Simulation summary

* ZrPbS in P4/nmm, -1.5% biaxial strain in the (001) plane: PBE volume 22.2 A^3/atom
* Ca3SiO in Imma: PBE volume 21.1 A^3/atom [expt.: Ca3SiO (Pnma): volume = 20.98 Å³/atom (diffraction)]